Calculated properties

crystal & space group & case & functional & remark & result & observed \\
\hline
1T-TiTe2 & P-3m1 & substitutional Bi impurity at the Te site, under -1.6% of biaxial strain in the (0001) plane, 25% Bi & r2SCAN+rVV10 & - & density of states within about 0.4 eV of the Fermi level 0.484 states/eV per atom & - \\
monoclinic ordered Zr0.25Ti0.75O2 & Cm & neutral O self-interstitial, 48-atom cell, from the pure elements & SevenNet-0 (machine-learned potential) & - & defect formation energy 1.2 eV & - \\
Sc2SbAsSe4Te2 & Pm & - & LDA & - & mean electron mass 0.48 m_e & - \\
monoclinic GaTe & C2/m & - & HSE06@PBE & - & calculated band gap 1.6 eV & band gap = 1.66 eV (298 K) \\
Fe2TeSe & R-3m & (11-20) surface, 3.6 Å film & RPBE & doubtful & density of states within about 0.2 eV of the Fermi level 0.937 states/eV per atom & - \\
Sc2CSe & R-3m & (11-20) surface, 3.5 Å film & revPBE & doubtful: it includes the strain energy of another functional's geometry & surface energy 0.9 J/m2 & - \\
Y2AlGaO6 & R3 & - & PBEsol & - & shear modulus (Hill average) 86.38 GPa; Young's modulus (Hill average) 217.5 GPa; elastic constant C11 347.1 GPa; elastic constant C12 163.7 GPa; elastic constant C13 80.79 GPa; elastic constant C33 157.9 GPa & - \\
monoclinic Zr3Ti2VC6 & C2/m & (010) surface plane, 4.8 Å film & PBE & - & mean distance to the nearest neighbour 2.152 Å; distance between the film's outermost nuclei 3.126 Å; shortest distance between two atoms 2.113 Å & - \\
monoclinic YNbO4 & P2/c & substitutional Ti impurity at the Y site, 1 in 4 & r²SCAN & doubtful: differences from other cells or methods may come from unequal k-meshes, smearings or other settings & largest spin moment on one atom 0.684 μB & - \\
TaCr2 & P63/mmc & (10-10) surface, 8.4 Å film & PBEsol & doubtful & density of states within about 0.2 eV of the Fermi level 1.259 states/eV per atom & - \\
hexagonal Ca3Hg3As2P & P-6 & - & PBE & - & density of states within about 0.4 eV of the Fermi level 0.388 states/eV per atom & - \\
BaSr2Ti3O9 & P-3m1 & - & PBE & - & calculated band gap 1.8 eV & - \\
CrAs & - & (010) surface slab, about 7 Å thick, with P for the outermost As & PBE & - & net moment 1.3 μB/atom & - \\
trigonal B3As2Sb & P3m1 & (11-20) surface plane, 5.2 Å film & WC & - & work function 5.1 eV & - \\
hexagonal Mg2Sn3O8 & P63mc & substitutional Bi impurity at the Mg site (6-fold site), 1 in 4 & r²SCAN & - & lattice constant a 6.339 Å; lattice constant c 9.892 Å; mean distance from the doped site to its 6 nearest neighbours 2.365 Å; change in volume per atom 9.191 % & - \\
Al2PSb & P-4m2 & - & HSE06 & - & calculated band gap 1.3 eV & - \\
trigonal Tl2As2TiS6 & P-3 & - & PW91 & - & calculated band gap 0.8 eV & - \\
orthorhombic ordered W0.5Mo0.5O3 & Pmc21 & two-dimensional crystal, 1 layer & rev-vdW-DF2 & doubtful & ionization energy 9.0 eV & - \\
monoclinic ordered In0.25Ga0.25Al0.5N & Pm & - & LDA & - & calculated widest gap near the Fermi level 2.053 eV; calculated gap between filled and empty levels 2.053 eV & - \\
tetragonal ordered Zn2Sn0.5Si0.5O4 & I-4 & neutral O vacancy (next to 1 Si), 28-atom cell & PBEsol & - & largest shift of a host atom 0.804 Å & - \\
rhombohedral GaAlO3 & R3c & - & HSE06@PBE & - & calculated band gap 5.7 eV & GaAlO3 (alloy, R-3c): band gap = 6.45 eV (film, XPS energy-loss onset) \\
rhombohedral ordered CdS0.2Se0.8 & R3m & (11-20) surface plane, 8.7 Å film & PBE & - & surface energy 0.3 J/m2 & - \\
ordered Mg0.75Cd0.25 & - & (0001) surface slab, about 10 Å thick, with Pb for the outermost Cd & PBE & doubtful & density of states within about 0.2 eV of the Fermi level 0.413 states/eV per atom & - \\
WSSe & P-3m1 & sheet, 2 layers & PBE+D3(BJ) & - & electron affinity 3.4 eV & - \\